DFT results

With r²SCAN, we obtain for Ti5MoN6 in P-62m (on the lattice of W5MoN6) a net spin moment of 0.29 μ_B/atom.
Calculations on rhombohedral NiCdC2O6 in R-3, no. 148 (+2% biaxial strain parallel to (0001)) with LDA yield a net spin moment of 0.20 μ_B/atom.
With TM, we obtain for tetragonal CoNbTiSi2 in I-4m2, no. 119 (under an applied pressure of 5 GPa) a net spin moment of 0.39 μ_B/atom.
Calculations on RuCoPbO6 in P312 (at 6 GPa) with HSE06 yield a net spin moment of 0.33 μ_B/atom.
With LDA, we obtain for monoclinic CoFCl in P2_1/m, no. 11 a net spin moment of 1.00 μ_B/atom.
With HSE06, we obtain for tetragonal AlNiCo2 in P4/mmm, no. 123 (-1% [110] uniaxial strain) a net spin moment of 0.85 μ_B/atom.
Calculations on hexagonal PbMnY in P6_3/mmc, no. 194 with GGA-PBEsol yield a net spin moment of 1.03 μ_B/atom.
With LDA, we obtain for Sc2MnNi2Sn in P-3m1 a net spin moment of 0.54 μ_B/atom.
Calculations on tetragonal Zn2Eu3Ba in P4mm, no. 99 with r²SCAN yield a net spin moment of 3.72 μ_B/atom.
Calculations on monoclinic MnIrTe4 in P2/m, no. 10 with LDA yield a net spin moment of 0.48 μ_B/atom.
With HSE06, we obtain for orthorhombic Mn2SrNAs in Cmcm, no. 63 (in the unit cell of CaMn2NAs) (remark: doubtful: it relaxed to a cell whose proportions differ from the given one's by over 8%) a net spin moment of 0.00 μ_B/atom.
With HSE06+D3(BJ), we obtain for trigonal VBr2 in P-3m1, no. 164 a net spin moment of 1.00 μ_B/atom.
Calculations on trigonal MnTeF in P3m1, no. 156 with HSE06 (remark: not the ground state) yield a net spin moment of 1.51 μ_B/atom.
With MS0, we obtain for hexagonal Pt3Fe3Sb2As in P-6, no. 174 (in the unit cell of Fe3Ni3Sb2As) a net spin moment of 0.81 μ_B/atom.
Calculations on cubic CoFeTiSi in F-43m, no. 216 (+1.5% biaxial (001) strain at constant perpendicular cell length) with LAK (remark: doubtful) yield a net spin moment of 0.25 μ_B/atom. Experimentally, unstrained CoFeTiSi (F-43m) has a saturation moment per atom of 0.3108 μB (magnetometry).
With r2SCAN+rVV10, we obtain for magnetite (Fe3O4) in Fd-3m (+3% uniaxial strain along [001], other dimensions held) a net spin moment of 2.00 μ_B/atom. As measured, unstrained Fe3O4 (magnetite, Fd-3m) has a saturation moment per atom of 0.586 μB (0 K).
Calculations on tetragonal CrRb2H5 in P4/mmm, no. 123 with HSE06 (remark: not the ground state) yield a net spin moment of 0.38 μ_B/atom.
With GGA-PBEsol, we obtain for tetragonal Sb2CrO2Se3 in I4/mmm, no. 139 a net spin moment of 0.35 μ_B/atom.
Calculations on monoclinic AgNi4 in C2/m, no. 12 with PBEsol+SOC yield a net spin moment of 0.47 μ_B/atom.
Calculations on orthorhombic Cu3BaO4 in Cmmm, no. 65 (+3% biaxial (010) strain at constant perpendicular cell length) with HSE06 (remark: doubtful) yield a net spin moment of 0.12 μ_B/atom.
With HSE06, we obtain for monoclinic MoCrLa2O8 in C2, no. 5 (+2% [001] uniaxial strain) a net spin moment of 0.17 μ_B/atom.
Calculations on tetragonal AlNi2Pd in P4/mmm, no. 123 with LDA yield a net spin moment of 0.11 μ_B/atom.
Calculations on monoclinic V2MgS4 in C2/m, no. 12 (in the unit cell of MgV2Se4) with HISS yield a net spin moment of 0.57 μ_B/atom.
With HSE12s, we obtain for hexagonal MnScGe in P-62m, no. 189 a net spin moment of 1.31 μ_B/atom.
Calculations on CaInVF6 in P312 with r2SCAN+rVV10 yield a net spin moment of 0.22 μ_B/atom.
Calculations on trigonal VTe2 in P-3m1, no. 164 (+1.2% [1-100]/[0001] shear strain) with HSE06+D3(BJ) yield a net spin moment of 0.48 μ_B/atom.
Calculations on SrCuO2 in P4/mmm (on the lattice of CaCuO2) with OFR2 yield a net spin moment of 0.00 μ_B/atom.
Calculations on triclinic CuSrLiClF5 in P1, no. 1 with HISS yield a net spin moment of 0.22 μ_B/atom.
With vdW-DF2, we obtain for ThCr2Si2-type Co2LaP2 (under an applied pressure of 6 GPa) a net spin moment of 0.17 μ_B/atom. As measured, Co2LaP2 (I4/mmm) has a net moment of 0.184 μB/atom (at 2 K, from Arrott plots of the magnetisation, on a single crystal).
Calculations on monoclinic FeCa2N2 in C2/m, no. 12 with HSE06 (remark: not the ground state) yield a net spin moment of 0.60 μ_B/atom.
With SCAN, we obtain for monoclinic VHfSi2O7 in C2, no. 5 a net spin moment of 0.27 μ_B/atom.
Calculations on tetragonal AgCo2La in P4/mmm, no. 123 with LDA yield a net spin moment of 0.29 μ_B/atom.